{"compound": "Ag2ReTcO8", "space_group": "I-4", "method": "HSEsol", "computed band gap E_g [eV]": 3.39}
{"compound": "Mo2Ga5", "space_group": "P4/mbm", "system": "(100) surface, 9.1 Å film", "method": "PBEsol", "computed band gap E_g [eV]": 0.00}
{"compound": "InAlO3", "space_group": "C2/m", "system": "(1 0 0)-oriented surface, 12.8 Å thick", "method": "LDA", "computed band gap E_g [eV]": 2.23}
{"compound": "Ir3Pt", "space_group": "Pm-3m", "method": "PBE", "computed band gap E_g [eV]": 0.00}
{"compound": "Pb5SSe4", "space_group": "Immm", "system": "(100) surface, 8.7 Å film", "method": "HSE06", "computed band gap E_g [eV]": 1.75}
{"compound": "PbSnSeTe", "space_group": "R3m", "method": "PBE", "remark": "doubtful: the gap is so narrow that the bands may be crossed or inverted", "computed band gap E_g [eV]": 0.10}
{"compound": "Bi2Te3", "space_group": "R-3m", "system": "sheet, 2 layers", "lab value": "Bi2Te3 (R-3m): band gap 0.1 eV (film, 2 layers, Scanning tunnelling spectroscopy)", "method": "PBEsol0", "computed band gap E_g [eV]": 1.40}
{"compound": "TaNbO5", "space_group": "Pmn2_1", "method": "PBE", "computed band gap E_g [eV]": 2.20}